TlK$_{4}$CuO$_{2}$S in P4/mmm; MACE-MPA-0 (machine-learned potential); volume 27.8 Å³ per atom
Cu2SnTe3 in Imm2; r2SCAN+SOC (remark: doubtful: it includes the strain energy of another functional's geometry); formation energy -0.17 eV per atom [experiment: Cu2SnTe3 (phase not stated): formation enthalpy = -118.7 kJ/mol (298 K, EMF)]
TiAl$_{3}$Co$_{4}$ in Im-3m; DFT-HSE06; volume 11.5 Å³ per atom
NbIrRhPt in Pmmm; DFT-PBEsol; lowest optical phonon at the zone centre (negative if imaginary) 117.5 cm⁻¹; electron-phonon coupling constant λ 0.333; electrons' mean free path at 300 K 8.512 nm
Cs2NaInH6 in Fm-3m; MS-PBEl; formation energy -0.11 eV per atom
CsRbK2Zn2O4 in Amm2; DFT-PBEsol; formation energy -1.29 eV per atom
Ga2AlN3 in P63mc; TASK; calculated band gap 3.72 eV [experiment: Ga2AlN3 (alloy, P63mc): band gap = 4.09 eV (film, photoluminescence peak)]
Pb$_{2}$HgZnTe$_{4}$ in Pmm2; DFT-PBEsol (remark: without LO-TO splitting); highest zone-center phonon frequency 159 cm⁻¹
La$_{6}$MoO$_{12}$ in R-3, under an applied pressure of 2 GPa; HSEsol; calculated smallest direct gap 3.705 eV
PbCl$_{4}$ in C2/c, under an applied pressure of 3 GPa; HSE06+D3(BJ); calculated band gap 2.82 eV
MgZnO2 in P4/nmm, -3% biaxial strain in the (001) plane; DFT-PBEsol; calculated smallest direct gap 3.136 eV [experiment: MgZnO2 (alloy, P63mc): band gap = 4.5 eV (film)]
YZrAs2 in R-3m; DFT-HSE06 (remark: without LO-TO splitting); highest zone-center phonon frequency 241 cm⁻¹
RuCoNiAl$_{3}$ in P4mm, (110) in-plane biaxial strain of +2%; rMS-RPBEl; density of states within about 0.2 eV of the Fermi level 0.360 states/eV per atom; energy relative to the unstrained cell 11.53 meV/atom; mean in-plane stress, positive in tension 7.298 GPa
RaCd2Sb2 in P-3m1, at 2 GPa; DFT-HSE06; change in volume -4.527 %
Li$_{4}$OBr$_{2}$ in I4/mmm; DFT-HSE06; lattice constant a 3.903 Å; lattice constant c 13.80 Å; density 3.218 g/cm³; mean distance to the nearest neighbour 2.155 Å
MgHg2ZnTe4 in R3m; HISS; mean electron effective mass 0.08 electron masses
Sr$_{3}$ZnO$_{4}$ in I-42m; DFT-r2SCAN; density 4.901 g/cm³; mean distance to the nearest neighbour 2.174 Å; lattice constant a 5.989 Å; lattice constant c 7.409 Å; mean distance from the Sr site to its 4 nearest neighbours 2.428 Å
Ba$_{2}$GaO$_{4}$ in I4/mmm; SevenNet-0 (machine-learned potential); volume 15.9 Å³ per atom
CsCuC$_{2}$ in P4/mmm; DFT-HSE06; calculated smallest direct gap 2.976 eV
ordered ZnS$_{0.25}$Se$_{0.75}$ in P3m1; Stillinger-Weber (force field); lowest optical phonon at the zone centre (negative if imaginary) 57.13 cm⁻¹
Hf2Se4Br3Cl in P1; vdW-DF-cx (remark: doubtful: it includes the strain energy of another functional's geometry); energy of mixing from HfSe2Cl2 and HfSe2Br2 in the P-1 structure 2.209 meV/atom
W in Pm-3n, (110) in-plane biaxial strain of -2.4%; MACE-MPA-0 (machine-learned potential) (remark: without LO-TO splitting); highest zone-center phonon frequency 223 cm⁻¹
NbRu$_{3}$B in Pm-3m; rev-vdW-DF2 (remark: without LO-TO splitting); highest zone-center phonon frequency 688 cm⁻¹
H2ScBr5 in P1; r2SCAN+rVV10 (remark: doubtful: it includes the strain energy of another functional's geometry); formation energy -1.24 eV per atom